1. Ni2MoO6 [P1]: r²SCAN+U ρ_calc 4.62 g cm⁻³, E_compound − E_competing phases 45 meV/atom
2. ScFeGe [P-62m]: r²SCAN atomic volume 16 Å³ per atom
3. Nb3W3Mn7 [R3m]: r²SCAN modulus of rigidity 111 GPa, E 268 GPa
4. TaMo4C [P4/nmm]: r²SCAN ρ_calc 11.25 g cm⁻³, E_compound − E_competing phases -10 meV/atom, cohesion energy 6.59 eV/atom, density of states at the Fermi level 0.42 per eV per atom
5. LiYMo3O8 [P3m1]: r²SCAN+rVV10 bulk elastic modulus 188 GPa
6. L21 Fe2TaGa: r²SCAN net magnetization 0.0 μ_B/atom
7. CuMn2InO4 [P-3m1]: r²SCAN+U bulk elastic modulus 126 GPa
8. Zr4NbWN6 [Pm]: r²SCAN ρ_calc 8.80 g cm⁻³, cohesion energy 6.99 eV/atom, density of states at the Fermi level 0.32 per eV per atom
9. Li2CdSiTe4 [I-42m]: evGW0 theoretical VBM–CBM gap 2.8 eV
10. LiMg8Zn4Ta7N20 [P1]: r²SCAN ρ_calc 6.43 g cm⁻³, E_compound − E_competing phases 72 meV/atom, cohesion energy 5.37 eV/atom
11. GeAsSe [Pnna], spin-unpolarized: r²SCAN+rVV10 atomic volume 26 Å³ per atom [experimental value: GeAsSe (Pnna): volume 24.94 Å³/atom (diffraction)]
12. CuAl2PN4(010) slab [Pmn21]: r²SCAN surface energy 2.1 J/m^2